First-principles data

Compound, Space group, Functional, V/N [Å³ per atom], lab value
strontium copper arsenide SrCu₂As₄, I4/mmm, HSEsol, 21.6, -
lithium tantalum oxide Li₄Ta₂O₇, I4/mmm, r²SCAN, 11.0, -
Pd₅Pb₃ intermetallic, C2/c, r²SCAN, 19.0, -
Zr₂Co₃Ni intermetallic, R3̄m, r²SCAN, 14.0, -
LuO(NO₃), Pcca, r2SCAN+D4, 11.1, -
MgIrSn₃ intermetallic, P3₁21, GGA-PBE, 23.1, -
zirconium titanium chromium germanide ZrTiCr₂Ge₂, P6̄2m, r²SCAN, 16.0, -
tungsten manganese boride W₃Mn₃B₄, Amm2, r²SCAN, 10.3, -
GeSe, Cmcm, r2SCAN+rVV10, 22.7, GeSe (Pnma): volume = 22.91 Å³/atom (diffraction)
Rb₂PtI₂Br₄, I4/mmm, r2SCAN+rVV10, 33.7, -
silver zirconium fluoride AgZrF₆, P1̄, r²SCAN, 15.4, -
RbLuInF7, P63, r²SCAN, 16.0, -
Zr2Al, P-62m, r²SCAN, 21.3, -
chalcopyrite ZnSiP₂, I4̄2d, r2SCANh, 18.9, -
Au2V2F15, P-1, r2SCAN+U, 15.7, -
Zr2TiI6, P-1, r2SCAN+rVV10, 33.7, -